Computed values

HfPtS4 (P2/m), +3% biaxial strain in the (100) plane, other dimensions held; optB86b-vdW; computed lowest direct bandgap: 0.987 eV
monoclinic Ni$_3$Au$_2$Ag$_3$Sn$_4$ (P2/m); DFT (PBE); DOS within ~0.4 eV of E$_F$: 0.405 states/eV per atom
monoclinic YIn$_3$N$_4$ (C2/m); DFT (PBE) (remark: doubtful: the gap is so narrow that the bands may be inverted); harmonic average of the effective mass of holes over crystal directions: 0.530 m0
monoclinic BaGa$_2$As$_2$ (P2$_1$/c); PET-OMAD-S (machine-learned potential); average volume per atom: 25.2 A^3/atom [measured: volume = 25.62 Å³/atom (200 K, diffraction)]
tetragonal HfO$_2$ (P4$_2$/nmc); revPBE; computed electronic band gap: 4.72 eV [measured: HfO2 (monoclinic, P21/c): band gap = 6.0 eV (approximate)]
GeSb$_2$SeTe$_3$, 2D sheet; DFT (PBE) (remark: doubtful); ionization energy: 4.45 eV
ilmenite (TiFeO$_3$); DFT (r2SCAN); DOS within ~0.2 eV of E$_F$: 0.187 states/eV per atom; spin polarisation near the Fermi level: -100 %; maximum local spin moment: 3.710 μ_B [measured: ordered moment = 4 μB (ilmenite, for Fe)]
hcp K (P63/mmc); DFT (PBE); average volume per atom: 73.5 A^3/atom [measured: K (Im-3m): volume = 72.23 Å³/atom (78 K, diffraction)]
rhombohedral In$_4$AlAs$_5$ (R3m); DFT (PBEsol); E$_f$: -0.22 eV/atom
cubic BaB$_6$ (Pm$\bar{3}$m); DFT (r2SCAN) (remark: without LO-TO splitting); top zone-centre optical mode: 1106 cm⁻¹
beta-Li3PO4 (Pmn21), -0.75% biaxial strain in the (100) plane; HSE06@PBE; computed electronic band gap: 7.75 eV [measured: unstrained Li3PO4 (Pnma): optical gap = 8.37 eV (single crystal, 78 K, optical absorption edge at K = 100 cm-1)]
cubic MgO (Fm$\bar{3}$m), +1.5% strain applied along the [111] axis; DFT-LDA; electron effective mass m*: 0.36 m0
tetragonal BaCu$_3$Ga$_4$ (P4/mmm), (001)-plane biaxial strain: +1%; DFT (PBE); a-axis length: 4.377 Å; cell parameter along the c axis: 8.181 Å; D$_{calc}$: 6.431 g/cc; mean distance to the closest neighbouring atom: 2.682 Å; minimum first-shell distance around Ga: 2.583 Å; longest Ga–neighbour distance in the first coordination sphere: 3.095 Å
rhombohedral B$_2$NP (R3m), (0001) plane strained biaxially by +2%, remaining dimensions unchanged; PET-MAD-S 1.6 (machine-learned potential); strain energy: 10.60 meV per atom; mean in-plane normal stress in the tension-positive convention: 9.447 GPa
Al3GaO6 (Cm), +4.5% biaxial strain in the (010) plane; PET-OMAD-S (machine-learned potential); strain energy: 46.82 meV per atom; mean in-plane normal stress in the tension-positive convention: 15.83 GPa
monoclinic LaYNb$_2$O$_8$ (C2), (010) plane strained biaxially by +4.5%, remaining dimensions unchanged; DFT (PBEsol); harmonic average of the effective mass of holes over crystal directions: 1.839 m0; strain energy: 49.53 meV per atom; mean in-plane normal stress in the tension-positive convention: 12.01 GPa
rhombohedral Sn$_3$GeSi (R3m), (0001)-plane biaxial strain: -3%; DFT (PBE); a-axis length: 4.288 Å; cell parameter along the c axis: 54.99 Å; D$_{calc}$: 5.199 g/cc; mean distance to the closest neighbouring atom: 2.608 Å; minimum first-shell distance around Sn: 2.625 Å; longest Sn–neighbour distance in the first coordination sphere: 2.882 Å
rhombohedral Ni$_3$B (R$\bar{3}$c); DFT (PBE); D$_{calc}$: 7.649 g/cc; mean distance to the closest neighbouring atom: 1.930 Å; a-axis length: 4.597 Å; cell parameter along the c axis: 13.30 Å; mean distance between the boron site and the 6 closest atoms: 1.930 Å [measured: Ni3B (Pnma): density = 8.17 g/cm³ (298 K)]
tetragonal CoNi$_2$Si$_6$ (I4/mmm); DFT-LDA; DOS within ~0.2 eV of E$_F$: 0.171 states/eV per atom
trigonal Cd$_3$ZnSe$_2$Te$_2$ (P3m1), -4.5% strain applied along the [0001] axis; DFT (PBEsol); average volume per atom: 29.5 A^3/atom
4H-ZnS, (0001)-plane biaxial strain: +0.8%; HSE03; computed electronic band gap: 3.23 eV [measured: unstrained ZnS (4H, P63mc): band gap = 3.85 eV]
SnHfSiO6 (P2), -3% uniaxial strain along [010]; PET-OMAD-S (machine-learned potential); average volume per atom: 19.8 A^3/atom
hexagonal InGaN$_2$ (P$\bar{6}$m2), constrained to the InAlN$_2$ lattice; DFT (r2SCAN); computed electronic band gap: 0.30 eV [measured: In0.5Ga0.5N (alloy, wurtzite, P63mc): band gap = 1.75 eV (film, 295 K, optical absorption)]
hexagonal Ba$_2$AgAuBi$_2$ (P$\bar{6}$m2); DFT-LDA; lowest zone-center optical phonon frequency (negative if imaginary): 17.15 cm⁻¹